Computed values

In2AsSb (space group P3m1) by DFT-PBEsol => volume 31.4 Å³/atom
LaAlPAs (space group Pmm2) by DFT-PBE => volume 29.1 Å³/atom
AgC6 (space group P6/mmm) by r²SCAN+rVV10 => volume 13.1 Å³/atom
C7Sn (space group P3m1) by PET-OMat-S (machine-learned potential) => volume 8.3 Å³/atom
InGa2Al3Sb6 (space group Pm) by DFT-PBEsol => volume 29.8 Å³/atom
NaCd (space group Pmmn), -2.4% uniaxial strain along [100] by MACE-MPA-0 (machine-learned potential) (remark: doubtful: it relaxed to a cell whose proportions differ from the given one's by over 8%) => volume 26.4 Å³/atom
AlAs (space group P63/mmc) by DFT-PBE => volume 22.6 Å³/atom [expt.: AlAs (F-43m): volume 22.67 Å³/atom (diffraction)]
ScPb2NbO6 (space group Pmm2), under uniaxial strain of +1% in the [010] direction by DFT-PBEsol => volume 13.7 Å³/atom
Pb2TiRuO6 (space group I4/m), -1.6% uniaxial strain along [001] by DFT-PBEsol => volume 12.0 Å³/atom
Sr2LaBiO6 (space group P4/mmm) by vdW-DF2 => volume 18.6 Å³/atom
EuRh9Ge4 (space group I4/mcm) by PBE+U => volume 16.2 Å³/atom
14H-SiC, (0001) in-plane biaxial strain of +1.6% by DFT-PBEsol => volume 10.7 Å³/atom [expt.: unstrained SiC (P3m1): volume 10.35 Å³/atom (diffraction)]
Nb2P5 (space group Pnma), +0.5% biaxial strain in the (001) plane by DFT-PBE => volume 16.1 Å³/atom
KAgBr2 (space group P-3m1) by DFT-PBE => volume 30.5 Å³/atom
Ca2TiNbO6 (space group P4/mmm) by DFT (LDA) => volume 11.7 Å³/atom
PdAuSn8 (space group C222) by DFT-PBEsol => volume 24.2 Å³/atom